1. HgO₄Rb₂Sn (No. 123): r²SCANh computed least direct gap 1.69 eV, density 6.59 g/cm³, energy above competing phases 110 meV/atom
2. Na$_{2}$CuSb (F$\bar{4}$3m): HSE06 computed band gap 0.58 eV
3. V7O8 (Amm2): r²SCAN+U largest atomic moment 2.18 μB, magnetisation 0.00 T, lead of parallel spins over the best other order -219 meV per magnetic atom
4. Heusler Ir$_{2}$MnAl (Fm$\bar{3}$m): r²SCAN with spin-orbit coupling, self-consistent self-consistent anisotropy constant K in r2SCAN 5.22 MJ/m³, self-consistent anisotropy energy per magnetic atom in r2SCAN 1.788 meV
5. Hf$_{2}$BeB$_{3}$ (P6$_{3}$/mmc): r2SCAN energy of formation -0.85 eV/atom
6. La$_{2}$MgTiO$_{6}$ (R$\bar{3}$): HSE06 computed least direct gap 5.02 eV
7. ZrTaSe$_{3}$ (P6$_{3}$22): PBE density 7.58 g/cm³, energy above competing phases 8 meV/atom, cohesive energy 5.51 eV/atom, states at Fermi level 0.17 per eV per atom
8. simple cubic As: PBE volume 20.4 Å³/atom; vs measured: As (R-3m): volume = 21.53 Å³/atom (diffraction)
9. CsNaZrF$_{6}$ (Cmc2$_{1}$): r2SCAN density 3.50 g/cm³, cohesive energy 5.07 eV/atom
10. MnPt6Zn (Fm-3m): r2SCAN energy of formation -0.44 eV/atom
11. Li$_{2}$Mn$_{3}$NbO$_{8}$ (C2/m): r²SCAN+U energy of formation -2.31 eV/atom
12. KCuI$_{2}$ (C2/m): r²SCAN+rVV10 net moment 0.00 μB/atom
13. α-LiNH$_{2}$ (I$\bar{4}$): AFQMC on cohesion (with the RPA's size correction) cohesive energy by AFQMC 3.37 eV per atom, share of the cohesive energy that comes from correlation 36 %
14. Li$_{3}$BeO(PO$_{4}$) (Pna2$_{1}$): HSE06 net moment 0.00 μB/atom
15. CrVO$_{4}$ (C2): r²SCAN+U volume 11.1 Å³/atom; vs measured: CrVO4 (Cmcm): volume = 11.38 Å³/atom (diffraction)
16. Rb$_{2}$Mn$_{2}$Co$_{2}$H$_{13}$ (Imm2): r2SCAN net moment 0.47 μB/atom
17. BaPbO$_{2}$ (Cc): r2SCAN volume 20.3 Å³/atom
18. Li$_{2}$NiF$_{5}$ (C2/m), kelvin: 600: PBEsol+DMFT on the frontier bands at 600 K, paramagnetic paramagnet's gap by DMFT on the frontier bands 4.9 eV, paramagnet's lasting local moment along one axis by DMFT on the frontier bands 2.7 μB, instantaneous local moment along one axis by DMFT on the frontier bands 2.74 μB
19. KCdInSb$_{2}$ (I$\bar{4}$m2): HSE06 computed band gap 0.00 eV
20. MnFeF$_{4}$ (I4$_{1}$md): r²SCAN+rVV10 energy of formation -2.64 eV/atom
21. Lu4Ta2O11 (C2/m): PBE energy of formation -3.25 eV/atom
22. HoMgCu$_{2}$Zn$_{2}$ (Imm2): PBEsol (remark: 4f moments left out) net moment 0.00 μB/atom
23. CuAs$_{4}$Br (P$\bar{1}$): r2SCAN net moment 0.00 μB/atom
24. CeGaSb$_{2}$ (C222$_{1}$): PBE energy of formation -0.62 eV/atom